Computed values

Compound, Symmetry, System, measured, Theory, Remark, Result
Sc2ZrAlC, P4/mmm, "P substituting for C, 1 in 6", -, HSE03, -, density of states within about 0.4 eV of the Fermi level 0.366 states/eV per atom
NbV2Ir5, Amm2, -, -, DFT-LDA, doubtful: it includes the strain energy of another functional's geometry, energy of mixing from V3Ir5 and Nb3Ir5 in the Amm2 structure 4.293 meV/atom
Ba2Au2Sn, Immm, "(100) surface, 4.8 Å film", -, DFT (PBEsol), -, electron affinity 2.66 eV
Ca2GeSiZn2, P-6m2, "(11-20) surface plane, film thickness 4.2 Å", -, DFT (PBEsol), -, surface energy 1.11 J/m2
Bi3SSc6Te2, C2/m, -, -, PET-MAD-S 1.6 (machine-learned potential), -, transverse speed of sound in a polycrystal 2.381 km/s; elastic Debye temperature 270.0 K
N6ScY5, C2/m, "indium-for-yttrium substitution (site 3 of 3), substituted fraction x = 1/15", -, CAM-B3LYP, -, calculated widest gap near the Fermi level 4.120 eV; calculated gap between filled and empty levels 4.120 eV
S2Se2TaW, Cm, "ultrathin sheet, 2 layers thick", -, rVV10, -, density of states within about 0.2 eV of the Fermi level 0.524 states/eV per atom
Cu3Rh, I4/mmm, "(100) surface plane, film thickness 5.5 Å", -, r2SCAN meta-GGA, -, mean distance to the nearest neighbour 2.529 Å; distance between the film's outermost nuclei 3.736 Å; shortest distance between two atoms 2.509 Å
C6Ge7Si3, Cm, -, -, TPSS, -, density of states within about 0.4 eV of the Fermi level 0.079 states/eV per atom
Au6GeSiY4, Fmm2, -, -, SOGGA, doubtful: it includes the strain energy of another functional's geometry, formation energy -0.82 eV/atom
IrTa, -, "(101)-oriented film, approx. thickness: 11 Å, orientation: {210} (parent cubic basis)", -, LDA+SOC, -, density of states within about 0.2 eV of the Fermi level 0.886 states/eV per atom
SnTe2Y3, C2/m, -, -, EV93, -, density of states within about 0.4 eV of the Fermi level 0.348 states/eV per atom
PdTa3, Cmmm, "(100) surface plane, film thickness 6.9 Å", -, DFT (PBEsol), -, surface energy 2.89 J/m2
MgO5TiZr, Cmc21, "niobium-for-titanium substitution, substituted fraction x = 1/6", -, HSE06 hybrid DFT, -, calculated widest gap near the Fermi level 4.170 eV; calculated gap between filled and empty levels 0.403 eV; largest spin moment on one atom 0.434 μB
Ca2CuMg2P3, P63/mmc, "neutral vacant phosphorus site (7-fold site), calculated in a cell of 48 atoms", -, RS-DDH, "doubtful: the moment doesn't fit the electron count, so bands are partly filled on this k-mesh", calculated widest gap near the Fermi level 0.649 eV; calculated gap between filled and empty levels 0.000 eV; net spin moment of the cell 0.500 μB; largest spin moment on one atom 0.027 μB
AlGaMn4, Cmmm, "(100) surface plane, film thickness 3.9 Å", -, DFT (PBEsol), doubtful, density of states within about 0.2 eV of the Fermi level 0.890 states/eV per atom; spin polarisation near the Fermi level -2.68 %; largest spin moment on one atom 1.066 μB
Ti2Pd5, P-1, "neutral Pd vacancy (next to 8 Pd and 4 Ti), 28-atom cell", -, HSE06 hybrid DFT, -, density of states within about 0.4 eV of the Fermi level 0.509 states/eV per atom
PdCd, -, "(110) film, about 11 Å thick", -, r2SCAN meta-GGA, -, density of states within about 0.2 eV of the Fermi level 0.401 states/eV per atom
As2AuBa2Cu, P-6m2, "cadmium-for-copper substitution, substituted fraction x = 1/4", -, rev-vdW-DF2, -, density of states within about 0.4 eV of the Fermi level 0.322 states/eV per atom
Br6LaRbTl2, R3, -, -, SevenNet-l3i5 (machine-learned potential), -, formation energy -1.62 eV/atom
GaMg, P-6m2, -, "GaMg (I41/a): formation enthalpy = -26 kJ/mol, or -0.13474 eV/atom (referred to solid Mg and solid Ga)", r2SCAN meta-GGA, -, formation energy -0.06 eV/atom
RhPd4Zn5, P4/mmm, "Ga substituting for Zn (site 1 of 3), 1 in 20", -, HSE06 hybrid DFT, doubtful: it includes the strain energy of another functional's geometry, substitution energy -0.12 eV
AsMnS4, C2/m, -, -, DFT-LDA, -, calculated band gap 0.00 eV
Ba3Ga3NbO14Si2, P321, "hydrogen-for-oxygen substitution (site 1 of 3), 7.14% H substitution", -, DFT-LDA, doubtful, net spin moment of the cell 0.056 μB; largest spin moment on one atom 0.042 μB
AlCuPd2, I4/mmm, -, -, rev-vdW-DF2, -, density of states within about 0.2 eV of the Fermi level 0.241 states/eV per atom; mean Fermi velocity 9.885 10⁵ m/s
HfTa4C5, I4/m, "(110) surface, 10.0 Å film", -, r2SCAN meta-GGA, -, work function 3.77 eV
Al2CoCrPt2Ti2, P-4m2, "manganese-for-platinum substitution (site 1 of 2), substituted fraction x = 1/8", -, DFT (PBEsol), doubtful, density of states within about 0.4 eV of the Fermi level 0.572 states/eV per atom; spin polarisation near the Fermi level 36.52 %; net spin moment of the cell 0.963 μB; largest spin moment on one atom 1.116 μB
Cd3HgS6Zn2, P3m1, "gallium-for-cadmium substitution (site 1 of 3), substituted fraction x = 1/12", -, r2SCAN meta-GGA, -, calculated widest gap near the Fermi level 0.920 eV; calculated gap between filled and empty levels 0.000 eV
IrLaMgSi2, I-4m2, "(100) surface plane, film thickness 8.2 Å", -, r²SCAN+rVV10, doubtful: it includes the strain energy of another functional's geometry, surface energy 1.61 J/m2
BaOSZn, Cmc21, -, "BaOSZn (Cmcm): band gap = 3.9 eV (powder, diffuse reflectance)", evGW@r²SCAN, -, calculated band gap 4.18 eV
CGa2Mn2Sc2, C2/m, "(100) surface plane, film thickness 13.0 Å", -, r2SCAN meta-GGA, "doubtful: the cells may be in different spin or electronic states, so their differences needn't come from the stated change", density of states within about 0.2 eV of the Fermi level 0.541 states/eV per atom; spin polarisation near the Fermi level 6.22 %
Ge7Sn5, P-4m2, "gallium-for-germanium substitution (site 4 of 4), substituted fraction x = 1/14", -, r²SCAN+SOC, -, density of states within about 0.4 eV of the Fermi level 0.135 states/eV per atom